Simulation summary

LaAuZn2Si (Imm2), -2.4% uniaxial strain along [100] / r²SCAN / volume 19.2 Å³ per atom
NbTiMoS6 (P3m1) / rVV10 / volume 19.3 Å³ per atom
Sr3Hf2Se7 (I4/mmm) / r²SCAN / volume 28.6 Å³ per atom
SnSe (P63/mmc) / PBEsol / volume 26.5 Å³ per atom [experiment: SnSe (Fm-3m): volume 27.27 Å³/atom (diffraction)]
TiCuB (P-3m1) / PET-OMat-S (machine-learned potential) / volume 11.7 Å³ per atom
Cu2CdSnS2Se2 (P1), P1 order with 50% unlike pairs / PBEsol / volume 22.3 Å³ per atom
SrCuO2 (Cmcm), at 20 GPa / PBEsol / volume 12.0 Å³ per atom
K3TaSeTe3 (R3m), +1% uniaxial strain along [0001] / PBEsol / volume 36.5 Å³ per atom